La₂ScVO₆ in P2₁/c was studied in r2SCAN+U, where its band gap pressure coefficient equals -9.7 meV/GPa, its calculated derivative of the band gap with respect to ln V equals 1.66 eV, its calculated slope of the minimum direct gap vs. ln(V/V0) equals 1.15 eV, its logarithmic volume derivative of the magnetic moment equals 0.27 and its bulk modulus B equals 170 GPa.
LiMnP₃O₉ in P2₁2₁2₁ was studied in r2SCAN+U, where its band gap pressure coefficient equals -12.8 meV/GPa, its calculated derivative of the band gap with respect to ln V equals 1.00 eV, its calculated slope of the minimum direct gap vs. ln(V/V0) equals 0.96 eV, its logarithmic volume derivative of the magnetic moment equals 0.01 and its bulk modulus B equals 78.6 GPa.
Within r2SCAN+U+rVV10, C₅H₁₈N₂O₂₁Se₆V₃ in P1 is found to have a band gap pressure coefficient of -16.5 meV/GPa, a calculated derivative of the band gap with respect to ln V of 0.53 eV, a calculated slope of the minimum direct gap vs. ln(V/V0) of 0.56 eV, a logarithmic volume derivative of the magnetic moment of 0.13 and a bulk modulus B of 32.0 GPa.
Within DFT-r2SCAN, HgB₄O₇ (mercury tetraborate) in Pmn2₁ is found to have a band gap pressure coefficient of 34.6 meV/GPa, a calculated derivative of the band gap with respect to ln V of -4.97 eV, a calculated slope of the minimum direct gap vs. ln(V/V0) of -6.62 eV and a bulk modulus B of 143 GPa.
KGd₂CuSe₄ in Cmcm was studied in r2SCAN+rVV10, where its band gap pressure coefficient equals -31.8 meV/GPa, its calculated derivative of the band gap with respect to ln V equals 1.58 eV, its calculated slope of the minimum direct gap vs. ln(V/V0) equals 1.07 eV, its logarithmic volume derivative of the magnetic moment equals 0.01 and its bulk modulus B equals 49.7 GPa.
Within DFT-r2SCAN, Sr₂ZnRhO₆ in I4/m is found to have a band gap pressure coefficient of -5.4 meV/GPa, a calculated derivative of the band gap with respect to ln V of 0.79 eV, a calculated slope of the minimum direct gap vs. ln(V/V0) of -0.89 eV, a logarithmic volume derivative of the magnetic moment of 0.12 and a bulk modulus B of 146 GPa.
Within r2SCAN+rVV10, BaBiCuSe3 in P21/m is found to have a band gap pressure coefficient of 60.6 meV/GPa, a calculated derivative of the band gap with respect to ln V of -2.74 eV, a calculated slope of the minimum direct gap vs. ln(V/V0) of -2.93 eV and a bulk modulus B of 45.3 GPa.
Measurements on Al2O3 (R-3c) find a bulk modulus of 253.5 GPa (295 K, Voigt-Reuss-Hill average of measured elastic constants). α-alumina was studied in DFT-r2SCAN, where its band gap pressure coefficient equals 49.6 meV/GPa, its calculated derivative of the band gap with respect to ln V equals -12.7 eV, its calculated slope of the minimum direct gap vs. ln(V/V0) equals -12.7 eV and its bulk modulus B equals 256 GPa.
RbBa₂ReN₄ in P2₁ was studied in DFT-r2SCAN, where its band gap pressure coefficient equals 21.0 meV/GPa, its calculated derivative of the band gap with respect to ln V equals -1.06 eV and its bulk modulus B equals 50.3 GPa.
Cs₂HgO₂ in I4/mmm was studied in r2SCAN+rVV10, where its band gap pressure coefficient equals -75.6 meV/GPa, its calculated derivative of the band gap with respect to ln V equals 2.06 eV, its calculated slope of the minimum direct gap vs. ln(V/V0) equals 1.58 eV and its bulk modulus B equals 27.2 GPa.
Within r2SCAN+U, GdCrO₄ (gadolinium chromate(V)) in I4₁22 is found to have a band gap pressure coefficient of 1.8 meV/GPa, a calculated derivative of the band gap with respect to ln V of -0.24 eV, a calculated slope of the minimum direct gap vs. ln(V/V0) of 0.16 eV, a logarithmic volume derivative of the magnetic moment of 0.06 and a bulk modulus B of 129 GPa.
ZnVP2O7 in P-1 was studied in r2SCAN+U, where its band gap pressure coefficient equals -10.2 meV/GPa, its calculated derivative of the band gap with respect to ln V equals 0.75 eV, its logarithmic volume derivative of the magnetic moment equals 0.00 and its bulk modulus B equals 73.8 GPa.
Rb2VO(P2O7) in P212121 was studied in r2SCAN+U, where its band gap pressure coefficient equals 25.1 meV/GPa, its calculated derivative of the band gap with respect to ln V equals -0.81 eV, its calculated slope of the minimum direct gap vs. ln(V/V0) equals -0.92 eV, its logarithmic volume derivative of the magnetic moment equals 0.05 and its bulk modulus B equals 32.5 GPa.
FeSbO₄ (iron antimonate) in I4̄m2 was studied in r2SCAN+U, where its band gap pressure coefficient equals 33.8 meV/GPa, its calculated derivative of the band gap with respect to ln V equals -5.50 eV, its calculated slope of the minimum direct gap vs. ln(V/V0) equals -5.58 eV, its logarithmic volume derivative of the magnetic moment equals 0.10 and its bulk modulus B equals 162 GPa.
Within r2SCAN+rVV10, RbLuS₂ in R3̄m is found to have a band gap pressure coefficient of -54.7 meV/GPa, a calculated derivative of the band gap with respect to ln V of 2.81 eV and a bulk modulus B of 51.4 GPa.
Within DFT-r2SCAN, Bi₂Cu₂O₂SeS in P4mm is found to have a band gap pressure coefficient of 37.4 meV/GPa, a calculated derivative of the band gap with respect to ln V of -3.24 eV, a calculated slope of the minimum direct gap vs. ln(V/V0) of -4.96 eV and a bulk modulus B of 86.5 GPa.
Within DFT-r2SCAN, LiSr₃AuO₆ in R3̄c is found to have a band gap pressure coefficient of 17.1 meV/GPa, a calculated derivative of the band gap with respect to ln V of -1.74 eV, a calculated slope of the minimum direct gap vs. ln(V/V0) of -1.38 eV and a bulk modulus B of 102 GPa.
Within r2SCAN+rVV10, C₁₆H₈Ag₂F₆N₂O₄ in C2/c is found to have a band gap pressure coefficient of -136 meV/GPa, a calculated derivative of the band gap with respect to ln V of 2.29 eV, a calculated slope of the minimum direct gap vs. ln(V/V0) of 2.29 eV and a bulk modulus B of 16.9 GPa.
K₂CuBr₃ in Pnma was studied in r2SCAN+rVV10, where its band gap pressure coefficient equals 141 meV/GPa, its calculated derivative of the band gap with respect to ln V equals -3.01 eV, its calculated slope of the minimum direct gap vs. ln(V/V0) equals -3.01 eV and its bulk modulus B equals 21.3 GPa.
MgMoF₆ in C2/m was studied in r2SCAN+U+rVV10, where its band gap pressure coefficient equals -4.3 meV/GPa, its calculated derivative of the band gap with respect to ln V equals 0.17 eV, its calculated slope of the minimum direct gap vs. ln(V/V0) equals 0.07 eV, its logarithmic volume derivative of the magnetic moment equals 0.03 and its bulk modulus B equals 38.5 GPa.
Within DFT-r2SCAN, In₂Ge₂O₇ (indium germanate) in Fd3̄m is found to have a band gap pressure coefficient of 44.6 meV/GPa, a calculated derivative of the band gap with respect to ln V of -10.2 eV, a calculated slope of the minimum direct gap vs. ln(V/V0) of -9.55 eV and a bulk modulus B of 229 GPa.
CaLaAsSe in R3m was studied in r2SCAN+rVV10, where its band gap pressure coefficient equals -43.9 meV/GPa, its calculated derivative of the band gap with respect to ln V equals 2.56 eV, its calculated slope of the minimum direct gap vs. ln(V/V0) equals 2.22 eV and its bulk modulus B equals 58.2 GPa.
Cs₂PaF₇ in C2/c was studied in DFT-r2SCAN, where its band gap pressure coefficient equals -27.3 meV/GPa, its calculated derivative of the band gap with respect to ln V equals 0.95 eV, its calculated slope of the minimum direct gap vs. ln(V/V0) equals 0.95 eV and its bulk modulus B equals 34.9 GPa.
C₈H₁₂O₈Si in P4̄2₁c was studied in r2SCAN+rVV10, where its band gap pressure coefficient equals -78.4 meV/GPa, its calculated derivative of the band gap with respect to ln V equals 0.94 eV, its calculated slope of the minimum direct gap vs. ln(V/V0) equals 0.94 eV and its bulk modulus B equals 12.0 GPa.
C₂H₈AgN₂O₄Re in P1̄ was studied in r2SCAN+rVV10, where its band gap pressure coefficient equals -105 meV/GPa, its calculated derivative of the band gap with respect to ln V equals 2.24 eV, its calculated slope of the minimum direct gap vs. ln(V/V0) equals 2.24 eV and its bulk modulus B equals 21.2 GPa.
Within DFT-r2SCAN, NaEuPS₄ in P2₁/m is found to have a band gap pressure coefficient of -68.3 meV/GPa, a calculated derivative of the band gap with respect to ln V of 1.24 eV, a calculated slope of the minimum direct gap vs. ln(V/V0) of 1.09 eV, a logarithmic volume derivative of the magnetic moment of 0.00 and a bulk modulus B of 18.1 GPa.
Within r2SCAN+rVV10, BaCuPS4 in I-4 is found to have a band gap pressure coefficient of -64.5 meV/GPa, a calculated derivative of the band gap with respect to ln V of 2.21 eV, a calculated slope of the minimum direct gap vs. ln(V/V0) of 1.60 eV and a bulk modulus B of 34.3 GPa.
Within DFT-r2SCAN, zircon-type ScPO4 in I41/amd is found to have a band gap pressure coefficient of 33.7 meV/GPa, a calculated derivative of the band gap with respect to ln V of -5.57 eV, a calculated slope of the minimum direct gap vs. ln(V/V0) of -6.97 eV and a bulk modulus B of 165 GPa.
Experimentally, CuMoO4 (P-1) has a bulk modulus of 68 GPa (γ, powder, third-order Birch-Murnaghan fit, B0' = 3.1, high-pressure XRD). copper molybdate-III in P1̄ was studied in DFT-r2SCAN, where its band gap pressure coefficient equals -71.0 meV/GPa, its calculated derivative of the band gap with respect to ln V equals 5.37 eV, its logarithmic volume derivative of the magnetic moment equals 0.12 and its bulk modulus B equals 75.6 GPa.
Within r2SCAN+U, Mn₃O₂F₄ in P4₂/mnm is found to have a band gap pressure coefficient of -47.7 meV/GPa, a calculated derivative of the band gap with respect to ln V of 4.68 eV, a calculated slope of the minimum direct gap vs. ln(V/V0) of 4.70 eV, a logarithmic volume derivative of the magnetic moment of 0.12 and a bulk modulus B of 98.2 GPa.
Measurements on MgGeO3 (R-3) find a bulk modulus of 187 GPa (ilmenite structure, isothermal, pressure derivative assumed 4, static compression). ilmenite-type magnesium metagermanate was studied in DFT-r2SCAN, where its band gap pressure coefficient equals 53.5 meV/GPa, its calculated derivative of the band gap with respect to ln V equals -9.96 eV, its calculated slope of the minimum direct gap vs. ln(V/V0) equals -9.24 eV and its bulk modulus B equals 186 GPa.
Within DFT-r2SCAN, CuScTeO₆ in P4₂nm is found to have a band gap pressure coefficient of 23.2 meV/GPa, a calculated derivative of the band gap with respect to ln V of -4.18 eV, a calculated slope of the minimum direct gap vs. ln(V/V0) of -4.12 eV, a logarithmic volume derivative of the magnetic moment of -0.06 and a bulk modulus B of 180 GPa.